DFT results

According to r2SCANh, TiCu4S4 in I-42m, tetragonal has a cell volume per atom of 17.3 Å^3/atom.
At the r2SCAN level, MoLiSbO6 in Pna2_1, orthorhombic shows a cell volume per atom of 12.4 Å^3/atom.
According to r2SCAN, NiDySi in Pnma, orthorhombic has a cell volume per atom of 16.8 Å^3/atom.
According to r2SCAN+rVV10, Mg3Si2O9H4 in P31m, trigonal has a cell volume per atom of 9.8 Å^3/atom. Experiment gives it a volume of 9.89 Å³/atom (diffraction).
At the r2SCAN level, ullmannite-type IrSbSe shows a cell volume per atom of 20.1 Å^3/atom.
At the r2SCAN level, Ca2Ni4Ge3P in P4mm shows a cell volume per atom of 15.8 Å^3/atom.
At the HSE06 level, K2SO3 in P-3m1 shows a cell volume per atom of 18.2 Å^3/atom.
According to r2SCAN, Sn9TiO20 in C2/m, monoclinic has a cell volume per atom of 11.9 Å^3/atom.
According to r2SCAN, fergusonite NbHoO4 has a cell volume per atom of 12.1 Å^3/atom.
According to r2SCAN+rVV10, ScRu2Sn in Fm-3m has a cell volume per atom of 16.1 Å^3/atom.
According to r2SCAN, Pd9Ti2Tm in P4/mmm, tetragonal has a cell volume per atom of 15.3 Å^3/atom.
According to r2SCAN, Ta2ThO7 in C2/m, monoclinic has a cell volume per atom of 12.5 Å^3/atom.
According to r2SCAN, RhAsPo in P213 has a cell volume per atom of 21.1 Å^3/atom.
At the r2SCAN+rVV10 level, CdAg2SiTe2S2 in C2, monoclinic shows a cell volume per atom of 25.9 Å^3/atom.
According to r2SCAN, CaPt5 in P6/mmm has a cell volume per atom of 18.1 Å^3/atom.
At the r2SCAN+rVV10 level, In15TaAs16 in I-43m, cubic shows a cell volume per atom of 28.0 Å^3/atom.
According to r2SCAN, MnTa in Pm-3m, cubic has a cell volume per atom of 14.1 Å^3/atom.
According to r2SCAN, In8CuY2 in P4/mmm, tetragonal has a cell volume per atom of 23.6 Å^3/atom.
According to r2SCANh, WFe15P64 in P1 has a cell volume per atom of 14.2 Å^3/atom.
At the r2SCAN+U level, Ni15AgSr16O48 in P1, triclinic shows a cell volume per atom of 12.2 Å^3/atom.
At the r2SCAN level, Ga3Cu2Sr in P6/mmm, hexagonal shows a cell volume per atom of 17.5 Å^3/atom.
According to r2SCAN+rVV10, NiCN2 in R-3m, rhombohedral has a cell volume per atom of 9.7 Å^3/atom. Measurements on NiCN2 (P63/mmc) find a volume of 9.98 Å³/atom (293 K, diffraction).
According to r2SCAN, SnTi23Zn12O60 in Cm, monoclinic has a cell volume per atom of 13.3 Å^3/atom.
At the r2SCAN level, CaSc2S4 in Pnma shows a cell volume per atom of 20.8 Å^3/atom. In the lab, CaSc2S4 (Pnma) shows a volume of 20.63 Å³/atom (diffraction).